Formula  Space group  System  Functional  Result
Cu2Mg7O10  C2/m  pH: 13  a Pourbaix diagram (r²SCAN+rVV10, with tabulated energies of ions and oxides)  aqueous decomposition free energy ΔG_pbx at 1.6 V and pH 13 0.10 eV per atom; fraction of non-O, non-H atoms dissolved or released as gas at pH 13 and 1.6 V 0.0 %; V(O-containing solid products)/V(parent) at pH 13, E = 1.6 V 1.8
Na6CdSn2  P-62m  -  DFT (r2SCAN)  net magnetization 0.00 μ_B/atom